The (001) facet of PbSn3 (P-4m2, #115) was studied in r2SCAN+rVV10, where its workfunction equals 4.5 eV.

Within r²SCAN, Y5Si4 (P41212) (remark: the magnetic order is undecided) is found to have a maximum local moment m_max of 0.12 μ_B, a magnetization of 0.06 T, a modulus of the electron spin polarization P(EF) of 1 % and an energy change from FM to the most stable non-FM ordering of 0.0 meV per magnetic atom.

C2Er4O (R-3m, #166) was studied in r2SCAN+D4 (remark: 4f levels left out), where its calculated band gap equals 0.0 eV.

Within r²SCAN, Cu15Al4Sn (P4/mmm) is found to have a mass density of 7.86 g/cm³, an E_compound − E_competing phases of 31 meV per atom, an energy of cohesion of 3.93 eV/atom and a total density of states (TDOS) at EF of 0.26 per eV per atom.

Within HSE06, CuGe2P3 (Cc, #9) is found to have a calculated band gap of 0.7 eV. In experiments on CuGe2P3 (phase not stated), the band gap is 0.9 eV (298 K).

Within r²SCAN, B1 LuN is found to have a bulk modulus K of 186 GPa.

Within r²SCAN, the (102) facet of Ga2Sc5Tl (I4/mcm, #140) is found to have a surface energy σ of 1.3 J m⁻².

In2N3Ti5 (R-3m, #166) was studied in r²SCAN, where its E_form equals -1.4 eV/atom.

The (201) facet of Be2Hf2Tl (P4/mbm, #127) was studied in r²SCAN, where its workfunction equals 4.2 eV.

distorted rutile MoO2 was studied in r²SCAN, where its G equals 133 GPa and its modulus of elasticity in tension equals 345 GPa.

Al2O7SiSr2 (P21, #4) was studied in r2SCAN+rVV10, where its volume per atom equals 13 Å³/atom.

BaHfSe3 (P-1) was studied in r2SCAN+rVV10, where its magnetic moment equals 0.0 Bohr magnetons per atom.

Within r2SCAN+D4, Bi4GeTe7 (P-3m1, #164) is found to have a magnetic moment of 0.0 Bohr magnetons per atom.

Within r²SCAN, Al4Nb2Zr (I4/mmm, #139) is found to have a magnetic moment of 0.0 Bohr magnetons per atom.

O13V6 (C2/m, #12) was studied in r2SCAN+U, where its specific capacity Q at full Li insertion equals 102 mAh/g.

The (110) surface of YAlC (Cmcm) was studied in r2SCAN+D4, where its surface energy σ equals 1.5 J m⁻².

Within r2SCAN+rVV10, AsBiHg (Aem2, #39) is found to have a mass density of 10.00 g/cm³, an E_compound − E_competing phases of 35 meV per atom, an energy of cohesion of 2.11 eV/atom and a total density of states (TDOS) at EF of 0.11 per eV per atom.

Within r²SCAN, the (121) facet of Au2O4Sr (I41/a, #88) (remark: may be polar) is found to have a surface energy σ of 1.4 J m⁻².

Within r²SCAN, half-Heusler CoSbZr (remark: another defect is cheaper) is found to have a lowest antisite pair formation energy of 5.72 eV.

Within HSE06, O4PtS (C2/c, #15) is found to have a volume per atom of 15 Å³/atom.

Within r²SCAN, the (001) facet of Cr2Na2O7 (P-1, #2) (treated as non-magnetic) is found to have an IP of 8.0 eV.

Within r2SCAN+rVV10, the (100) facet of AgAlSe4Si (I-4, #82) is found to have an IP of 6.1 eV.

Within HSE06, N2OTi2 (P1, #1) is found to have an E_form of -2.0 eV/atom.

AlC2Ta3 MAX phase was studied in r²SCAN, where its volume per atom equals 13 Å³/atom. Measurements on it find a volume of 13.18 Å³/atom (293 K, diffraction).